Calculated properties

Experiment gives BaFBr (P4/nmm) a band gap of 8.3 eV (excitation spectrum threshold). When matlockite-type BaFBr is calculated with HSE06@PBE, the calculated smallest direct gap is 5.979 eV.
When a two-dimensional structure of tin sulfide SnS2 is calculated with HSEsol, the calculated smallest direct gap is 2.688 eV.
In experiments on KF (Fm-3m), the band gap is 10.8 eV. We ran optB86b-vdW on rock-salt KF and found that its calculated smallest direct gap is 6.226 eV.
We ran DFT (r2SCAN) on the indium gallium arsenide InGa2As3 (Imm2, No. 44) (at 0.5 GPa) and found that its calculated smallest direct gap is 0.567 eV.
We ran PBE0@PBE on Sr2ZrSnO6 (Amm2) and found that its calculated smallest direct gap is 5.117 eV.
We ran GW (G0W0 from PBEsol) on hexagonal Ge2Bi2Te5 (P-3m1, No. 164) and found that its calculated smallest direct gap is 0.881 eV.
In the lab, Al0.5In0.5N (alloy, wurtzite, P63mc) shows an optical gap of 2.56 eV (film, sputtered on sapphire, degenerate n-type 10^20-10^21 cm-3, Burstein-Moss shifted). When InAlN2 (P3m1) (on the lattice of GaAlN2) is calculated with HSE06@PBE, the calculated smallest direct gap is 2.091 eV.
As measured, AlN (F-43m) has a smallest direct gap of 5.93 eV (film, spectroscopic ellipsometry). When zinc-blende AlN (-1% uniaxial strain along [001]) is calculated with GW (G0W0 from PBE), the calculated smallest direct gap is 5.407 eV.
Experimentally, Ga0.25Al0.75As (alloy, F-43m) has a smallest direct gap of 2.42 eV (300 K, Schottky barrier photoresponse). We ran GW (G0W0 from PBE) on ordered Ga0.25Al0.75As (Amm2, No. 38) and found that its calculated smallest direct gap is 1.893 eV.
We ran DFT (r2SCAN) on ScTaO4 (P-4m2) and found that its calculated smallest direct gap is 3.399 eV.
We ran PBE0@PBE on In2Ga2SSe3 (P3m1, No. 156) (+1% biaxial strain in the (0001) plane) and found that its calculated smallest direct gap is 1.369 eV.
Experiment gives BN (hexagonal (layered), P63/mmc) a smallest direct gap of 6.42 eV (film, 300 K, photocurrent excitation spectroscopy). When BN (P-6m2, No. 187) is calculated with hybrid DFT (HSE06), the calculated smallest direct gap is 5.762 eV.
When the mercury zinc selenide HgZn5Se6 (Pm, No. 6) (+2% biaxial strain in the (001) plane, other dimensions held) is calculated with DFT (LDA), the calculated smallest direct gap is 0.478 eV.
We ran DFT (r2SCAN) on the scandium zinc tin oxide Sc2ZnSnO6 (P-6m2, No. 187) (on the lattice of Sc2CdSnO6) and found that its calculated smallest direct gap is 0.381 eV.
Experimentally, unstrained ScN (rock-salt, Fm-3m) has a smallest direct gap of 2.1 eV. We ran hybrid DFT (HSE06) on the scandium nitride ScN (P6_3mc, No. 186) (on the lattice of InN) and found that its calculated smallest direct gap is 4.135 eV.
In experiments on Si (Fd-3m), the smallest direct gap is 3.4 eV (diamond, approximate). When diamond cubic Si is calculated with SCC-DFTB (tight binding), the calculated smallest direct gap is 1.267 eV.
When aphthitalite (K3NaS2O8) (+2.4% biaxial strain in the (10-10) plane, other dimensions held) is calculated with PBE0@PBE, the calculated smallest direct gap is 8.022 eV.
When ordered Hf0.5Ti0.5O2 (Pnc2, No. 30) (+2.4% biaxial strain in the (001) plane) is calculated with LAK, the calculated smallest direct gap is 3.442 eV.
Measurements on GeO2 (P3221) find a band gap of 6.6 eV (hexagonal, quartz type). When α-quartz GeO2 is calculated with mBJ, the calculated smallest direct gap is 5.731 eV.
Experimentally, WO3 (P21/c) has a smallest direct gap of 3.5 eV (direct optical gap, photoelectrochemical). When alpha-WO3 (P4/nmm, No. 129) is calculated with DFT-PBE, the calculated smallest direct gap is 0.592 eV.
Experimentally, unstrained AgBr (phase not stated) has a smallest direct gap of 4.44 eV (4.2 K, exciton peak plus binding energy, optical absorption). When AgBr (F-43m) (+0.5% biaxial strain in the (001) plane) is calculated with DFT-PBE, the calculated smallest direct gap is 1.116 eV.
We ran hybrid DFT (HSE06) on In3BP2As2 (Pmm2, No. 25) and found that its calculated smallest direct gap is 0.599 eV.
When AlBN2 (Pmm2, No. 25) (at 2 GPa) is calculated with DFT (LDA), the calculated smallest direct gap is 2.775 eV.
We ran DFT-PBE on Ag3PO4 (C2/c, No. 15) (on the lattice of Ag3VO4) and found that its calculated smallest direct gap is 0.880 eV.
We ran HSE06@PBE on LiH (Fm-3m) (-2% biaxial strain in the (111) plane) and found that its calculated smallest direct gap is 3.942 eV.
We ran GFN1-xTB (tight binding) on the zirconium sulfide ZrS2 (P6_3/mmc, No. 194) (remark: doubtful: it relaxed to a cell whose proportions differ from the given one's by over 8%) and found that its calculated smallest direct gap is 0.428 eV.
We ran DFT-PBEsol on Sn2WSiO8 (R3m, No. 160) (at 0.5 GPa) and found that its calculated smallest direct gap is 2.063 eV.
We ran LAK on ordered WS1.25Se0.75 (Cm, No. 8) (Cm order with 45% unlike pairs) and found that its calculated smallest direct gap is 1.294 eV.
We ran DFT (r2SCAN) on Cd2Sb2O7 (Fd-3m, No. 227) and found that its calculated smallest direct gap is 1.128 eV.
We ran DFT (r2SCAN) on W2TeO9 (Cmmm, No. 65) and found that its calculated smallest direct gap is 1.724 eV.
When SnF2Br2 (Cmmm, No. 65) is calculated with PBE+D3(BJ), the calculated smallest direct gap is 1.273 eV.
As measured, BeSe (F-43m) has a smallest direct gap of 5.5 eV (zincblende, direct gap at zone centre). We ran DFT-PBEsol on zinc-blende BeSe (F-43m, No. 216) and found that its calculated smallest direct gap is 4.263 eV.